1. GeI4 in C2/c, monoclinic: GLLB-SC theoretical smallest valence-to-conduction band gap at the same k-point 3.424 eV
2. C12H8O2S in C2/c, monoclinic, P = 0.5 GPa: HSE06+D3 theoretical smallest valence-to-conduction band gap at the same k-point 3.773 eV
3. ordered Sn0.25Si0.75O2 in C2, monoclinic, +1.5% (001) biaxial strain: LDA theoretical smallest valence-to-conduction band gap at the same k-point 3.435 eV
4. SbF3 in Ama2, orthorhombic: LDA theoretical smallest valence-to-conduction band gap at the same k-point 4.752 eV
5. K2CuAuCl6 in I4/mmm, tetragonal, +1% (001) biaxial strain: HSE06 theoretical smallest valence-to-conduction band gap at the same k-point 1.297 eV, E_strain 0.101 meV per atom, ⟨σ∥⟩ (tension positive) 0.352 GPa
6. C8H18N2O4 in C2/m, monoclinic, P = 4 GPa: GW (G0W0 from r2SCAN) theoretical smallest valence-to-conduction band gap at the same k-point 7.832 eV
7. AgCuS in Cmcm, orthorhombic: HSE06 theoretical smallest valence-to-conduction band gap at the same k-point 0.837 eV; vs experimental value: AgCuS (room-temperature orthorhombic (beta), Cmc21): band gap = 0.9 eV (optical diffuse reflectance)
8. ordered In0.75Al0.25P0.75As0.25 in Pmm2, orthorhombic: PBEsol theoretical smallest valence-to-conduction band gap at the same k-point 0.769 eV
9. CdSnP2 in P-4m2: r2SCAN theoretical smallest valence-to-conduction band gap at the same k-point 0.312 eV; vs experimental value: CdSnP2 (I-42d): band gap = 1.14 eV
10. Pb3Si3N8 in P-6, hexagonal, +1.6% (0001) biaxial strain: GW (G0W0 from r2SCAN) theoretical smallest valence-to-conduction band gap at the same k-point 0.885 eV
11. K2NiF4-type Ca2GeO4 in I4/mmm, +0.75% biaxial strain in the (001) plane: HSE06 theoretical smallest valence-to-conduction band gap at the same k-point 5.550 eV, hole effective mass (harmonic mean over directions) 1.245 m_0, E_strain 0.893 meV per atom, ⟨σ∥⟩ (tension positive) 1.859 GPa
12. Mg2InSbN4 in Pmn21: GW (G0W0 from PBEsol) theoretical smallest valence-to-conduction band gap at the same k-point 2.022 eV
13. InGa2TeSe2 in P3m1, trigonal: vdW-DF2 (remark: doubtful: the gap is so narrow that the bands may be crossed or inverted) theoretical smallest valence-to-conduction band gap at the same k-point 0.144 eV
14. C7H8P2O2 in P-1, triclinic: LDA theoretical smallest valence-to-conduction band gap at the same k-point 1.103 eV
15. CF4 in C2/c, monoclinic: B3LYP theoretical smallest valence-to-conduction band gap at the same k-point 12.10 eV
16. C3H7NO2S in P2_12_12_1, orthorhombic: HSE12s theoretical smallest valence-to-conduction band gap at the same k-point 6.282 eV
17. Rb2K2CdBi2 in R-3m, rhombohedral, ε_biax = +2% in the (10-10) plane, all other strains zero: SCAN theoretical smallest valence-to-conduction band gap at the same k-point 0.538 eV
18. MnNF in Pmn2_1, orthorhombic, P = 8 GPa: LAK theoretical smallest valence-to-conduction band gap at the same k-point 0.649 eV
19. InAl2P2Bi in Imm2, orthorhombic: HSE06 theoretical smallest valence-to-conduction band gap at the same k-point 0.610 eV
20. rhombohedral perovskite LaAlO3, [1-100], [11-20] shear strain component = +3.6%: r2SCAN theoretical smallest valence-to-conduction band gap at the same k-point 4.174 eV; vs experimental value: unstrained LaAlO3 (perovskite, R-3c): band gap = 5.6 eV
21. CuNCO in P2_1/m, monoclinic, -0.75% (001) biaxial strain: HSE06+D3 theoretical smallest valence-to-conduction band gap at the same k-point 4.497 eV, E_strain 0.200 meV per atom, ⟨σ∥⟩ (tension positive) -0.139 GPa
22. ordered Hf0.5Zr0.5S1.25Se0.75 in Pm, monoclinic: r2SCANh theoretical smallest valence-to-conduction band gap at the same k-point 1.391 eV
23. P2O5 in P6_3/mmc, hexagonal: revM06 theoretical smallest valence-to-conduction band gap at the same k-point 5.197 eV
24. ordered Mg0.5Zn0.5S0.5Se0.5 in R3m, rhombohedral: PBEsol+D3(BJ)+SOC theoretical smallest valence-to-conduction band gap at the same k-point 1.750 eV
25. CN6O in Pnma, orthorhombic, P = 4 GPa: r2SCANh theoretical smallest valence-to-conduction band gap at the same k-point 4.386 eV, median of the energy distribution of optical transitions 7.517 eV
26. LaYAl2O6 in Imm2, orthorhombic, -1.6% axial strain in the [100] direction: HSE06@PBE theoretical smallest valence-to-conduction band gap at the same k-point 6.026 eV
27. C4H10N2O4 in P212121, -1.5% biaxial strain in the (001) plane, other dimensions held: optB88-vdW theoretical smallest valence-to-conduction band gap at the same k-point 4.897 eV; vs experimental value: unstrained C4H10N2O4 (P212121): optical gap = 5.1 eV (single crystal, UV-vis absorbance and diffuse reflectance edge)
28. Ca3V2O8 in C2/m, monoclinic, -1.5% axial strain in the [010] direction: HSE06 theoretical smallest valence-to-conduction band gap at the same k-point 5.238 eV; vs experimental value: unstrained Ca3V2O8 (R3c): optical gap = 3.5 eV (fundamental absorption boundary, optical absorption)
29. NaBe4P3 in R-3m: B3LYP theoretical smallest valence-to-conduction band gap at the same k-point 3.370 eV
30. CaO: r2SCAN theoretical smallest valence-to-conduction band gap at the same k-point 4.574 eV; vs experimental value: smallest direct gap = 6.88 eV (NaCl structure, 2 K, at X)
31. GaB2As3 in Imm2, orthorhombic: TASK theoretical smallest valence-to-conduction band gap at the same k-point 1.504 eV
32. BaP2O4H4 in Ccce, +1% uniaxial strain along [001], other dimensions held: DD-r2SCANH theoretical smallest valence-to-conduction band gap at the same k-point 8.543 eV